First-principles data

GFN1-xTB (tight binding) gives CSi<sub>5</sub> in P3m1, No. 156 a V/N of 18.3 Å³ per atom.
DFT-r2SCAN predicts that L12 Cu<sub>3</sub>Au in Pm-3m, No. 221 (at 8 GPa) has a V/N of 12.5 Å³ per atom. Experiment gives Cu3Au (Pm-3m) at ambient pressure a volume of 13.08 Å³/atom (diffraction).
PET-OMAD-S (machine-learned potential) predicts that SiC (carborundum) in P3m1, No. 156 has a V/N of 10.4 Å³ per atom. In experiments on SiC (R3m), the volume is 10.33 Å³/atom (diffraction).
GFN1-xTB (tight binding) predicts that WMoSe4 in C2/m has a V/N of 19.3 Å³ per atom.